Simulation summary

compound & space group & system & theory & remark & calculated band-gap energy [eV] & expt. \\
\hline
Cd$_{2}$ZnS$_{3}$ & P6$_{3}$mc & (10$\bar{1}$0) surface plane, 6.9 Å thick & HSE12 & - & 3.1 & - \\
lead dioxide & Pnma & - & HSEsol+SOC & doubtful & 0.4 & PbO2 (β, P42/mnm): optical gap = 1.7 eV \\
Mo2VS3Se3 & Cm & sheet, 2 layers & DFT (LDA) & - & 0.0 & - \\
Au$_{3}$Ag$_{8}$ & C2/m & (100) surface plane, 4.4 Å thick & DFT-r2SCAN & - & 0.0 & - \\
CoGeTe & Pbca & - & HISS+SOC & doubtful: the k-points may have missed a band edge, or a crossing of bands & 1.1 & band gap = 0.6 eV (orthorhombic, approximate) \\
SrYAu2Al2 & Pmn21 & - & v2-sregTM & - & 0.0 & - \\
Mg$_{3}$Cd$_{3}$La$_{8}$Ge$_{2}$ & I4/mmm & - & SG4 & - & 0.0 & - \\
OsO2Cl2 & I4/mmm & sheet, 2 layers & rVV10 & - & 0.0 & - \\
Cu2ZnGeS2Se2 & Pmn21 & - & DFT-HSE06 & - & 1.5 & Cu2ZnGeS2Se2 (alloy, I-4): band gap = 1.69 eV (film, external quantum efficiency edge) \\
ZrTaSi & P4/nmm & (100) surface, 7.6 Å film & optB88-vdW & - & 0.0 & - \\
yttrium fluoroselenide & P6$_{3}$/mmc & - & DFT-HSE06 & - & 2.7 & - \\
CrRh$_{3}$ & Pm$\bar{3}$m & - & DFT-HSE06 & doubtful & 0.0 & - \\
double perovskite NaBa$_{2}$O$_{6}$I & - & (110) surface plane, 11.7 Å thick & PBEsol+D3 & - & 2.3 & - \\
TaWCo3Ni3 & Amm2 & - & SG4 & - & 0.0 & - \\
CaCd$_{2}$ & P6$_{3}$/mmc & (10$\bar{1}$0) surface plane, 15.4 Å thick & DFT-HSE06 & - & 0.0 & - \\
Ta$_{3}$NbC$_{4}$ & Fmm2 & - & HISS & - & 0.0 & - \\
AlGa$_{2}$N$_{3}$ & Cmc2$_{1}$ & - & DFT-r2SCAN & - & 3.2 & AlGa2N3 (alloy, P63mc): band gap = 4.09 eV (film, photoluminescence peak) \\
LaNiGa & P6$_{3}$/mmc & - & DFT-r2SCAN & - & 0.0 & - \\
MnCo$_{2}$ & Cmcm & (001) surface plane, 3.9 Å thick & DFT-HSE06 & - & 0.0 & - \\
Ba2TbNbO6 & I4/m & (100) surface, 8.9 Å film & DFT-HSE06 & doubtful & 3.9 & - \\
Cu$_{3}$Sn & Pm$\bar{3}$m & (111) surface plane, 6.6 Å thick & DFT-HSE06 & - & 0.0 & bulk Cu3Sn (phase not stated): band gap = 0 eV (a metal, no gap) \\
Cs$_{2}$TaBrCl$_{3}$I$_{2}$ & Fmm2 & - & DFT-HSE06 & doubtful: a missing or small moment may come from starting with too little spin, or none & 0.0 & - \\
LaZnGe & I$\bar{4}$m2 & - & DFT-HSE06 & - & 0.0 & - \\
V2MoTe6 & C2/m & - & optB88-vdW & - & 0.0 & - \\
Li$_{8}$SnGeO$_{8}$ & Amm2 & - & GW (G0W0@HSE06) & - & 6.4 & - \\
LiTbSe$_{2}$ & R$\bar{3}$m & - & HISS & - & 2.4 & - \\
Sb$_{2}$STe$_{2}$ & P2/m & freestanding sheet, 1 layer thick & HSE06+D3 & - & 0.8 & - \\
Y$_{3}$AuAl$_{3}$Ge$_{2}$ & P$\bar{6}$2m & - & BEEF-vdW & - & 0.0 & - \\
NbMoS$_{3}$Se & Pm & freestanding sheet, 2 layers thick & HSE06+D3(BJ) & - & 0.0 & - \\
2H-MoSSe & P63mc & sheet, 1 layer & r2SCAN+D3(BJ) & - & 1.7 & MoSSe (P3m1): optical gap = 1.68 eV (film, 1 layer, photoluminescence) \\
β-indium monoselenide & P6$_{3}$/mmc & - & HSE06@PBE & - & 1.1 & band gap = 1.28 eV \\
La$_{2}$H$_{4}$BrCl & P2/m & - & r2SCANh & - & 3.3 & - \\